Calculated properties

hexagonal MoP | AM05 | DOS near EF (about ±0.2 eV) 0.379 states/eV per atom | mean Fermi speed 6.372 10⁵ m/s | free-carrier plasma energy averaged over all directions 5.621 eV | basal-plane Drude plasma energy ħω_p 5.319 eV | free-carrier plasma energy in the c direction 6.181 eV | direction-averaged ρλ 10.85 10⁻¹⁶ Ω m²
ordered SrTe0.5S0.5 (space group P4/mmm) | PBEsol | volume per atom 31.7 Å^3/atom
ordered Hf0.25Ti0.75H2 (space group I4/mmm) | PET-OMAD-S (machine-learned potential) (remark: doubtful: it relaxed to a cell whose proportions differ from the given one's by over 8%) | formation energy from the elements -0.59 eV per atom
SrGaSnH (space group P3m1), +4.5% strain along [0001], no Poisson relaxation | r²SCAN | energy difference ΔE with respect to the unstrained lattice 7.382 meV per atom | σ (uniaxial, tension positive) 2.425 GPa
ordered Mg0.5Zn0.5Se (space group P3m1) | PET-MAD-S 1.6+D3(BJ) (machine-learned potential) | formation energy from the elements -1.14 eV per atom
B2 RuAl, pressurized to 6 GPa | PBEsol | unit-cell edge length a 2.950 Å | ρ_calc 8.282 g cm⁻³ | mean nearest-neighbour (NN) spacing 2.555 Å | shortest Al–X distance (X in the first shell) 2.555 Å | longest Al–neighbour distance in the first coordination sphere 2.555 Å | ΔV/V -2.526 % [experiment: RuAl (Pm-3m) at ambient pressure: a = 2.992 Å (diffraction); RuAl (CsCl type (B2), Pm-3m) at ambient pressure: density = 7.87 g/cm³ (theoretical density)]
Na7LiSe4 (space group P-43m) | PET-OMat-S (machine-learned potential) | formation energy from the elements -1.08 eV per atom
AlZrC2 (space group R-3m) | SevenNet-0 (machine-learned potential) | C44 83.30 GPa | Hill-averaged Poisson ratio 0.261 | longitudinal wave speed cL in a polycrystal 8.036 km/s | transverse sound velocity vt of the polycrystalline aggregate 4.573 km/s | Debye temperature derived from elastic moduli 669.9 K
CsNaS (space group P4/nmm), at 0.5 GPa | r²SCAN | average electron effective mass 0.63 m_e
TaWMo2 (space group Fm-3m) | PBE+SOC | DOS near EF (about ±0.2 eV) 0.465 states/eV per atom | mean Fermi speed 6.856 10⁵ m/s
NiAs-type VP (space group P63/mmc) | PBE | formation energy from the elements -0.83 eV per atom [experiment: formation enthalpy = -255.2 kJ/mol (298 K)]
ordered W0.5Mo2.5Pt (space group P-4m2) | LDA+SOC | DOS near EF (about ±0.2 eV) 0.941 states/eV per atom
KLiTe (space group P4/nmm), pressurized to 4 GPa | mBJ+SOC | computed min. direct gap 3.771 eV
Ga3P2Sb (space group I-4m2) | HSE06@PBE | computed min. direct gap 1.228 eV [experiment: Ga3P2Sb (alloy, F-43m): band gap = 1.7 eV (film, spectroscopic ellipsometry)]
Ruddlesden-Popper Sr2TiO4 (space group I4/mmm) | WC (remark: doubtful) | average electron effective mass 0.58 m_e
ordered AlAs0.5Sb0.5 (space group P-4m2) | HSE03 | computed energy gap 1.23 eV
L11 PtCu (space group R-3m), +4.5% uniaxial strain along [0001], other dimensions held | PBEsol (remark: without LO-TO splitting) | highest phonon wavenumber at q = 0 (without LO–TO splitting) 200 cm⁻¹
half-Heusler MgNiSb | PBEsol | C44 48.80 GPa | Hill-averaged Poisson ratio 0.275 | longitudinal wave speed cL in a polycrystal 5.041 km/s | transverse sound velocity vt of the polycrystalline aggregate 2.807 km/s | Debye temperature derived from elastic moduli 354.4 K
Ti2AlN MAX phase, +2.4% equibiaxial strain in (0001), other strain components zero | r²SCAN | DOS near EF (about ±0.2 eV) 0.475 states/eV per atom | energy difference ΔE with respect to the unstrained lattice 17.85 meV per atom | average in-plane stress (tensile positive) 8.767 GPa
MoPt2-type VPt2 (space group Immm) | PET-OMAD-S (machine-learned potential) | K0 261 GPa
rocksalt MgS (space group Fm-3m), [001] axis strained uniaxially by +3% | PBEsol | K0 72 GPa [experiment: MgS (Fm-3m): bulk modulus = 78.9 GPa (powder, high-pressure equation of state)]
CuAl (space group P3m1) | r²SCAN | DOS near EF (about ±0.2 eV) 0.270 states/eV per atom | mean Fermi speed 8.115 10⁵ m/s | free-carrier plasma energy averaged over all directions 6.801 eV | basal-plane Drude plasma energy ħω_p 6.824 eV | free-carrier plasma energy in the c direction 6.757 eV | direction-averaged ρλ 10.82 10⁻¹⁶ Ω m²
α-BeSO4, biaxially strained by -1.2% in the (001) plane | PET-MAD-S 1.6 (machine-learned potential) | volume per atom 11.4 Å^3/atom [experiment: unstrained BeSO4 (I-4): volume = 11.59 Å³/atom (diffraction)]
zinc-blende BeSe (space group F-43m) | LDA | C44 70.55 GPa | Hill-averaged Poisson ratio 0.225 | longitudinal wave speed cL in a polycrystal 5.989 km/s | transverse sound velocity vt of the polycrystalline aggregate 3.566 km/s | Debye temperature derived from elastic moduli 462.3 K